Simulation summary

| formula | space group | system | theory | result | observed |
|---|---|---|---|---|---|
| wurtzite ZnTe (10$\bar{1}$0) | - | 14.8 Å thick | HSE06@PBE | calculated VBM–CBM gap 2.48 eV | ZnTe (P63mc): band gap = 2.3 eV (nanostructure, micro-photoluminescence of single nanowires at room temperature) |
| Cu$_{3}$In$_{2}$AlO$_{6}$ | #12 | - | SevenNet-0 (machine-learned potential) | softest optical mode frequency at q = 0 (negative if unstable) 61.45 cm⁻¹ | - |
| ordered Sc$_{0.75}$In$_{0.25}$N | #139 | - | r2SCAN meta-GGA | mean atomic volume 11.8 Å³/atom | - |
| ordered Cd$_{0.5}$Zn$_{0.5}$Te (11$\bar{2}$0) | #156 | 8.8 Å thick | GGA-PBEsol | ionization energy 5.39 eV | - |